Simulation summary

Within PBE+D3(BJ), β-tin-type indium monoantimonide (under biaxial strain of -0.8% in the (001) plane) (remark: doubtful) is found to have an energy relative to the unstrained cell of 1.718 meV/atom.
Within GFN1-xTB (tight binding), Si5C (I-4m2) is found to have a volume of 17.9 Å³ per atom.
ordered WReS0.5Se3.5 (Pm, No. 6) was studied in rVV10, where its energy of formation equals -0.30 eV per atom.
thallium bismuth disulfide (R-3m, No. 166) was studied in SevenNet-l3i5 (machine-learned potential), where its volume equals 27.8 Å³ per atom. In experiments on it, the volume is 26.59 Å³/atom (295 K, diffraction).
Within SevenNet-l3i5 (machine-learned potential), La2Au4CdGe (R-3m) (remark: doubtful: it relaxed to a cell whose proportions differ from the given one's by over 8%; without LO-TO splitting) is found to have a top optical phonon of 124 cm⁻¹.
Within DFT-PBEsol, LiVF5 (C2/c, No. 15) (ferromagnetic configuration) (remark: doubtful) is found to have a volume of 12.6 Å³ per atom.
ZrSnS4 (Pc) was studied in DFT-PBE, where its calculated band gap equals 0.40 eV.
Within DFT (LDA), KTi2CP (P4mm, No. 99) is found to have a volume of 20.7 Å³ per atom.
alpha-cristobalite silicon(IV) oxide (P43212, No. 96) (shear strain of +6.75% between the [001] and [100] directions) was studied in DFT-HSE06, where its calculated smallest direct gap equals 7.462 eV. When unstrained SiO2 (P42/mnm) is measured, the optical gap is 8.75 eV (single crystal, 290 K, optical absorption threshold).
ordered In0.25Ga0.75As (Pm, No. 6) was studied in PBE+D4 (remark: doubtful: it includes the strain energy of another functional's geometry), where its energy relative to the Cm order with 42% unlike pairs equals -2.952 meV/atom.
Within DFT-r2SCAN, iridium monosilicide (Pm-3m, No. 221) (under 1.5 GPa) (remark: without LO-TO splitting) is found to have a top optical phonon of 188 cm⁻¹.
Within optB88-vdW, YAl2Si2 (P-3m1) (at 8 GPa) is found to have a volume of 18.5 Å³ per atom. When YAl2Si2 (P-3m1) at ambient pressure is measured, the volume is 20.06 Å³/atom (diffraction).
Within PW91, AlB2-type hafnium diboride (P6/mmm, No. 191) (under biaxial strain of +0.8% in the (0001) plane) is found to have a density of states within about 0.2 eV of the Fermi level of 0.104 states/eV per atom, an energy relative to the unstrained cell of 2.128 meV/atom and a mean in-plane stress, positive in tension of 4.658 GPa.
CsSnBrI2 (P4/mmm, No. 123) (in the unit cell of CsGeBrI2) was studied in DFT-r2SCAN, where its mean distance to the nearest neighbour equals 3.114 Å and its mean distance from the Sn site to its 6 nearest neighbours equals 2.914 Å.
VMoN2 (P-3m1, No. 164) was studied in MACE-MPA-0 (machine-learned potential), where its volume equals 9.5 Å³ per atom.
Si2CO6 (C2, No. 5) was studied in PET-OMat-S (machine-learned potential), where its volume equals 10.7 Å³ per atom.
Within PET-MAD-S 1.6 (machine-learned potential), ordered Ba0.5Sr0.5Hf0.5Ti0.5O3 (F-43m, No. 216) (under biaxial strain of -0.8% in the (001) plane) is found to have a volume of 13.1 Å³ per atom.
Within DFT (LDA), ordered W0.5Mo0.5S1.5Se0.5 (Cm, No. 8) (under biaxial strain of +1.5% in the (100) plane) is found to have a mean electron mass of 0.52 electron masses.
W2MoSi6 (C222) (-1% uniaxial strain along [001]) was studied in CHGNet 0.3.0 (machine-learned potential), where its energy relative to the unstrained cell equals 0.369 meV/atom and its uniaxial stress, positive in tension equals -1.016 GPa.
tantalum heminitride (P-3m1, No. 164) was studied in DFT-r2SCAN (remark: without LO-TO splitting), where its top optical phonon equals 556 cm⁻¹.
Within GW (G0W0@PBE), TiPtSn (F-43m, No. 216) (in the unit cell of TiPtGe) is found to have a calculated band gap of 1.19 eV.
niobium monophosphide (P-6m2, No. 187) was studied in PET-OMAD-S (machine-learned potential), where its shear modulus (Hill average) equals 100.8 GPa, its Young's modulus (Hill average) equals 253.8 GPa, its elastic constant C11 equals 240.2 GPa, its elastic constant C12 equals 107.1 GPa, its elastic constant C13 equals 144.5 GPa and its elastic constant C33 equals 355.4 GPa.
ScNbCS (R3m, No. 160) was studied in PET-OMAD-S (machine-learned potential), where its elastic constant C44 equals 111.5 GPa, its Poisson's ratio (Hill average) equals 0.246, its longitudinal speed of sound in a polycrystal equals 7.247 km/s, its transverse speed of sound in a polycrystal equals 4.207 km/s and its elastic Debye temperature equals 578.5 K.
Within DFT-PBEsol, Hf2ZrNbO8 (Pmm2) (remark: doubtful) is found to have a density of states within about 0.4 eV of the Fermi level of 0.255 states/eV per atom.